{"compound": "UB3C3", "space_group": "No. 223", "method": "r2SCAN", "max. atomic moment [Bohr magnetons]": 2.44, "net magnetization [T]": 0.61, "absolute value of the spin polarization at EF [%]": 100, "magnetic energy difference ΔE = E_other − EFM (lowest-energy other order) [meV per magnetic atom]": 16}
{"compound": "grattarolaite (Fe3O3(PO4))", "space_group": "R3m", "method": "r2SCAN+U+rVV10", "max. atomic moment [Bohr magnetons]": 3.84, "net magnetization [T]": 0.00, "magnetic energy difference ΔE = E_other − EFM (lowest-energy other order) [meV per magnetic atom]": -175, "expt.": "ordered moment 4.14 μB (for Fe, at 4.5 K, by neutron diffraction, on a powder)"}
{"compound": "KTaF6 (potassium hexafluorotantalate)", "space_group": "No. 216", "method": "r2SCAN+rVV10", "shear elastic modulus [GPa]": 1, "Young's modulus [GPa]": 3}
{"compound": "BaZnF4 (barium zinc fluoride)", "space_group": "No. 63", "method": "r2SCAN+rVV10", "cell volume per atom [Å^3/atom]": 14.1, "expt.": "BaZnF4 (Cmc21): volume 14.79 Å³/atom (10 K, diffraction)"}
{"compound": "SnSe9", "space_group": "No. 5", "method": "PBE", "ρ [g/cm3]": 4.85, "signed distance to the hull of all other phases (positive above) [meV/atom]": 67, "energy of cohesion [eV/atom]": 2.71}
{"compound": "Ba2Gd5H12", "space_group": "No. 139", "method": "r2SCAN", "max. atomic moment [Bohr magnetons]": 6.94, "net magnetization [T]": 0.86, "absolute value of the spin polarization at EF [%]": 3, "magnetic energy difference ΔE = E_other − EFM (lowest-energy other order) [meV per magnetic atom]": -10}
{"compound": "Cu2ZnMn3O8", "space_group": "R-3m", "method": "r2SCAN+rVV10", "cell volume per atom [Å^3/atom]": 10.0}
{"compound": "Lu2Ni2In", "space_group": "No. 65", "method": "r2SCAN", "shear elastic modulus [GPa]": 43.8, "Young's modulus [GPa]": 113}